Calculated properties

Task: estimate the SevenNet-l3i5 (machine-learned potential) result for AuO2Pt [No. 10].
Answer: Hill shear modulus 30.33 GPa, isotropic Young's modulus in the Voigt–Reuss–Hill (VRH) scheme 83.05 GPa, Poisson's ratio from the Hill-averaged bulk and shear moduli 0.369, polycrystalline P-wave velocity 3.486 km/s, polycrystalline transverse sound velocity 1.587 km/s and θ_D from elastic constants 217.8 K

Task: estimate the PBEsol result for Ge2Pb2Si [No. 8] (under uniaxial strain of +2% in the [100] direction).
Answer: strain energy 2.380 meV/atom and uniaxial stress (+ tensile, − compressive) 1.341 GPa

Task: estimate the HISS result for Se3Ta2 [No. 11] (under biaxial strain of +1.5% in the (100) plane).
Answer: volume 20.4 Å³/atom

Q: What does PBEsol give for BaRu2Ga5 [Immm] (on the lattice of BaCo2Ga5)?
A: The near-Fermi-level density of states (DOS, window half-width ≈ 0.2 eV) is 0.564 states/eV per atom.

Task: estimate the PBEsol result for ordered ZnSe0.5Te0.5 [No. 59].
Answer: calculated band gap 0.00 eV
In experiments on ZnSe0.5Te0.5 (alloy, F-43m), the band gap is 2.3 eV.

Q: What does r²SCAN give for Nb3B2 [P4/mbm] (+3% uniaxial strain along [110])?
A: The a is 6.276 Å, the lattice constant c is 3.273 Å, the density is 7.744 g/cm^3, the mean nearest-neighbor separation is 2.240 Å, the shortest Nb–X distance (X in the first shell) is 2.447 Å and the first-shell Nb bond distance (max.) is 2.859 Å.
Measurements on unstrained Nb3B2 (P4/mbm) find a density of 8 g/cm³ (X-ray). Measurements on unstrained Nb3B2 (tetragonal, P4/mbm) find a = 6.185, c = 3.28 Å.

Q: What does PBEsol give for tantalum mononitride [No. 194] (same cell size and shape as HfN) (remark: doubtful)?
A: The mean magnitude of the group velocity on the Fermi surface is 5.295 10⁵ m/s.

Task: estimate the PBEsol result for Ag6AlCo [No. 123] (same cell size and shape as CoPt6Al).
Answer: maximum site-projected spin moment 1.400 μB

Q: What does HSE06 give for BaPbSeTe [R3m]?
A: The density is 6.379 g/cm^3, the mean nearest-neighbor separation is 3.231 Å, the a is 4.663 Å, the lattice constant c is 22.86 Å and the avg. NN distance at the Pb site (6 neighbors) is 3.233 Å.

Task: estimate the PBEsol result for CdCsO6P3 [No. 146].
Answer: hole effective mass (harmonic mean over directions) 1.088 m_e, Hill shear modulus 19.97 GPa, isotropic Young's modulus in the Voigt–Reuss–Hill (VRH) scheme 51.35 GPa, C11 52.80 GPa and C12 27.17 GPa

Q: What does SCAN give for PdPt2SbTe [No. 11] (remark: doubtful: the cells may differ in a second way, such as a distortion that only some of them made, so their differences needn't come from the stated change)?
A: The near-Fermi-level density of states (DOS, window half-width ≈ 0.2 eV) is 0.435 states/eV per atom.

Q: What does r²SCAN give for Co2Ga4NiY [No. 166] (under uniaxial strain of -1.5% in the [0001] direction)?
A: The a is 4.029 Å, the lattice constant c is 25.12 Å, the density is 7.678 g/cm^3, the mean nearest-neighbor separation is 2.481 Å, the shortest Y–X distance (X in the first shell) is 2.924 Å and the first-shell Y bond distance (max.) is 2.924 Å.

Task: estimate the HSE06 result for Hf9Pd11 [No. 87].
Answer: calculated band gap 0.00 eV

Task: estimate the PBEsol+D3(BJ) result for AuCuSb2Sr4 [No. 123].
Answer: ΔE_f -0.74 eV per atom

Q: What does r²SCAN give for Ag3S3TaTe [No. 160]?
A: The θ_D from elastic constants is 159.3 K.

Task: estimate the PBEsol+SOC result for Fe2O3Pr2Se2 [No. 139] (under biaxial strain of +1.5% in the (001) plane).
Answer: magnetic moment per atom 1.18 μB/atom

Q: What does MACE-MPA-0+D3(BJ) (machine-learned potential) give for BiCu2Te4Y [No. 10] (remark: without LO-TO splitting)?
A: The highest-frequency Γ mode without LO–TO splitting is 167 1/cm.

Task: estimate the r²SCAN result for Nb4VCo5 [P4/mmm].
Answer: volume 13.4 Å³/atom

Task: estimate the r²SCAN+D3(BJ) result for VTaCSe2 [P3m1].
Answer: volume 16.0 Å³/atom

Task: estimate the PBEsol result for silicon dioxide [No. 230] (under biaxial strain of +0.75% in the (111) plane).
Answer: calculated lowest direct band-gap energy E_dir 5.661 eV
In experiments on unstrained SiO2 (P42/mnm), the optical gap is 8.75 eV (single crystal, 290 K, optical absorption threshold).

Q: What does r²SCAN give for CrIr3 [No. 221]?
A: The magnetic moment per atom is 0.33 μB/atom.

Task: estimate the PBE0 result for CdLa2NiO6 [No. 146] (R3 ordering, 71% unlike pairs) (remark: doubtful: it includes the strain energy of another functional's geometry).
Answer: E − E(R-3 order, 57% unlike pairs) 147.6 meV/atom

Q: What does PET-OMAD-S (machine-learned potential) give for AsCNbZr [No. 164] (under biaxial strain of +2.4% in the (10-10) plane)?
A: The volume is 15.4 Å³/atom.

Q: What does MACE-MPA-0 (machine-learned potential) give for Pd4Cu [I4/m]?
A: The ΔE_f is -0.04 eV per atom.